Simulation summary

According to GW (G0W0 from PBEsol), trigonal ordered Ga₀.₅Al₀.₅N [P3m1] (-1.5% (0001) biaxial strain) has a calculated VBM–CBM gap of 3.8 eV.
According to r²SCAN+D3(BJ), W3MoSe2Te6 [Pm] (-3% biaxial strain in the (001) plane) has a calculated VBM–CBM gap of 0.0 eV.
According to r2SCAN, orthorhombic ordered Si₀.₅Ge₀.₅ [Pmma] has a calculated VBM–CBM gap of 0.6 eV. As measured, Si0.5Ge0.5 (alloy, amorphous) has an optical gap of 1.45 eV (film, hydrogenated a-Si,Ge:H, about 50 at.% Ge, glow discharge, Tauc plot).
At the revPBE level, a 2D sheet of moly disulfide (MoS₂) (biaxial strain ε∥ = +2.4%) shows a calculated VBM–CBM gap of 1.1 eV.
According to PBE, orthorhombic N₇Ti₄Zr₃ [Immm] (-1% (100) biaxial strain) has a calculated VBM–CBM gap of 0.0 eV.
At the PBE level, Pb2HfZrO6 [R3m] (+1.2% biaxial strain in the (11-20) plane) shows a calculated VBM–CBM gap of 3.1 eV.
According to B3LYP, tetragonal BeLaOSb [P4/nmm] has a calculated VBM–CBM gap of 1.7 eV.
At the PBE0@PBE level, monoclinic ordered Ge₁.₅Si₁.₅N₄ [C2] (-2.4% (010) biaxial strain) shows a calculated VBM–CBM gap of 5.1 eV.
According to LDA, monoclinic O₄TiV [Pc] (+2.25% (001) biaxial strain, out-of-plane dimension fixed) has a calculated VBM–CBM gap of 0.0 eV.
According to PBE0@PBE, rhombohedral BiLiO₂ [R-3m] has a calculated VBM–CBM gap of 2.8 eV.
At the PW91 level, tetragonal KMnP [P4/nmm] (+3% (001) biaxial strain) (remark: not the ground state) shows a calculated VBM–CBM gap of 0.0 eV.
At the LDA level, trigonal tellurium [P3₂21] ([1-100] axis strained uniaxially by -1.5%) shows a calculated VBM–CBM gap of 0.0 eV. When unstrained Te (P3221) is measured, the band gap is 0.33 eV (single crystal, 10 K, absorption edge fitted with exciton theory).
At the AM05 level, orthorhombic sodium metagermanate (Na₂GeO₃) [Cmc2₁] (pressure: 5 GPa) shows a calculated VBM–CBM gap of 3.4 eV.
At the PBE level, rhombohedral ordered ZnS₀.₅Se₀.₅ [R3m] shows a calculated VBM–CBM gap of 1.3 eV.
At the PBE level, orthorhombic caesium aluminium hydride shows a calculated VBM–CBM gap of 5.0 eV.
According to GFN1-xTB (tight binding), AuCu5I6 [P3m1] has a calculated VBM–CBM gap of 1.9 eV.
At the r2SCAN level, cubic gallium(III) antimonide (GaSb) [Pm-3m] (with the lattice vectors of InSb) shows a calculated VBM–CBM gap of 0.0 eV. In experiments on unstrained GaSb (F-43m), the band gap is 0.67 eV.
At the GW (G0W0 from PBE) level, tetragonal magnesium difluoride ([100] axis strained uniaxially by -1.5%) shows a calculated VBM–CBM gap of 11.4 eV. In the lab, unstrained MgF2 (P42/mnm) shows a band gap of 12.4 eV (reflectance).
At the PBE level, trigonal AlGaInP₃ [P3m1] ([1-100] axis strained uniaxially by -0.75%) shows a calculated VBM–CBM gap of 1.0 eV.
At the HSE06@PBE level, MgZnSe2 [R-3m] shows a calculated VBM–CBM gap of 1.1 eV.
At the PBEsol level, NaInS2 [R-3m] shows a calculated VBM–CBM gap of 1.8 eV. When NaInS2 (R-3m) is measured, the band gap is 2.3 eV.
According to r2SCAN, cubic perovskite sodium magnesium trifluoride has a calculated VBM–CBM gap of 7.1 eV.
According to r2SCAN, trigonal ordered Cd₀.₅Zn₀.₅O [P3m1] has a calculated VBM–CBM gap of 0.2 eV.
At the LAK level, orthorhombic ordered Si₁.₅Ge₀.₅C [Imm2] ([100] axis strained uniaxially by -1.6%) shows a calculated VBM–CBM gap of 0.0 eV.